formula  space group  case  functional  remark  result  measured
WNi3  Pm-3m  -  r2SCAN  -  mean density of states in a window of roughly ±0.2 eV centred on E_F 1.101 states/eV per atom; Fermi velocity averaged over the Fermi surface 1.941 10⁵ m/s; spin polarization near the Fermi level 77.29 %; largest local magnetic moment (spin contribution) 0.732 μ_B  -
Pt2FeMg  P4/mmm  ε_biax = +1% in the (001) plane  r2SCAN  -  out-of-plane strain ε_⊥ for the (001) orientation -0.968 %  -
SiS2  P3221  at 4.5 GPa  PBEsol  without LO-TO splitting  highest-frequency Γ mode without LO–TO splitting 554 cm^-1  SiS2 (bulk chain structure of edge-sharing tetrahedra, Ibam) at ambient pressure: highest zone-centre phonon 630 cm⁻¹ (Raman)
In4Ba3O9  R32  -  PBEsol  -  effective mass of electrons 0.26 m_e  -